Simulation summary

When cubic MnSi2 (space group Fm-3m, cubic) is calculated with PBEsol+SOC, the magnetization M is 0.56 μB/atom. When monoclinic InAl3P2Sb2 (space group Cm, monoclinic) (at the lattice parameters of GaAl3P2Sb2) is calculated with HSEsol+SOC, the theoretical lowest direct band-gap energy E_dir is 1.594 eV. We ran PBEsol on chalcopyrite AgGaS2 (space group I-42d) (-1.5% biaxial strain in the (110) plane) (remark: without LO-TO splitting) and found that its ω_max(Γ) is 363 cm^-1. Experiment gives unstrained AgGaS2 (I-42d) a highest zone-centre phonon of 368 cm⁻¹ (a transverse E mode). We ran TASK on hexagonal CaTe (space group P6_3/mmc, hexagonal) and found that its theoretical E_gap is 3.28 eV. In the lab, CaTe (Fm-3m) shows an optical gap of 4.1 eV.